Simulation summary

ZrTi3Ge4Si4 (space group No. 5)
functional: PBEsol
enthalpy of formation: -0.57 eV per atom

BaAlGeH (space group No. 156), -2.25% uniaxial strain along [0001], other dimensions held
functional: PBE0@PBE
calculated band gap: 1.64 eV

cubic PbHfO3 (space group Pm-3m), started as Pmmm
functional: PBE
mean atomic volume: 14.4 Å^3/atom
measured: PbHfO3 (Pbam): volume 14.12 Å³/atom (diffraction)

KLaHf2O6 (potassium lanthanum hafnium oxide) (space group No. 38)
functional: PBEsol
remark: doubtful
mean atomic volume: 13.8 Å^3/atom

GeSiS2Se2 (space group C2), C2 order with 50% unlike pairs
functional: PBE
mh* (harmonic average over directions): 0.541 mₑ

BiAlSb2 (bismuth aluminum antimonide) (space group No. 115)
functional: revPBE
mean atomic volume: 37.6 Å^3/atom

Se (space group P3121)
functional: LDA
calculated band gap: 0.20 eV
measured: band gap 1.74 eV (hexagonal, 300 K, direct)

ordered Si0.5Ge0.5 (space group No. 44)
functional: GW (G0W0 from PBE)
calculated band gap: 1.02 eV
measured: Si0.5Ge0.5 (alloy, amorphous): optical gap 1.45 eV (film, hydrogenated a-Si,Ge:H, about 50 at.% Ge, glow discharge, Tauc plot)

PbSrHf2O6 (lead strontium hafnium oxide) (space group No. 121)
functional: MACE-MPA-0 (machine-learned potential)
enthalpy of formation: -3.14 eV per atom

beta-Si3N4 (space group No. 176), started as P63/m
functional: PBE+D3(BJ)
enthalpy of formation: -1.22 eV per atom
measured: formation enthalpy -828 kJ/mol (powder, 298.15 K, fluorine combustion calorimetry)

intermetallic PtAg3 (space group No. 221), +0.75% biaxial strain in the (001) plane
functional: EAM (force field)
lowest ω_opt(Γ) (< 0 if imaginary): 98.63 cm^-1

Cd2Hg2S2TeSe (space group Pm), +0.8% uniaxial strain along [001]
functional: HSE06
calculated band gap: 0.00 eV